Calculated properties

Al$_{2}$GaN$_{3}$ [Immm, orthorhombic]
functional: LDA
computed smallest direct gap: 2.695 eV
experiment: Al2GaN3 (alloy, P63mc): band gap = 4.87 eV (film, optical transmittance and reflectance)

ordered Hf$_{0.5}$Ti$_{0.5}$O$_{2}$ [R$\bar{3}$m, rhombohedral]
functional: PBEsol
volume: 9.8 Å³/atom

Mo$_{2}$N$_{3}$W [C2/m, monoclinic]
functional: r2SCAN
computed band gap: 0.00 eV

ReVS2Se2 [P-6m2, hexagonal]
functional: LDA
density of states within about 0.2 eV of the Fermi level: 0.916 states/eV per atom
largest spin moment on one atom: 0.000 μB
spin polarisation near the Fermi level: -9.71 %

AlCd$_{3}$ [P$\bar{6}$m2, hexagonal]
functional: PBE
remark: doubtful
density of states within about 0.2 eV of the Fermi level: 0.346 states/eV per atom
mean Fermi velocity: 8.995 10⁵ m/s

cubic caesium tin iodide [Pm$\bar{3}$m, cubic], -2.4% biaxial strain in the (111) plane
functional: r2SCAN
computed smallest direct gap: 0.183 eV

SnSb2Se2Te2, sheet
functional: rVV10
mean in-plane Young's modulus of the sheet: 73.57 N/m

ordered HfW$_{0.5}$Mo$_{1.5}$N$_{3}$ [P3m1, trigonal], +1.6% uniaxial strain along [0001], other dimensions held
functional: r2SCAN+rVV10
density of states within about 0.4 eV of the Fermi level: 0.392 states/eV per atom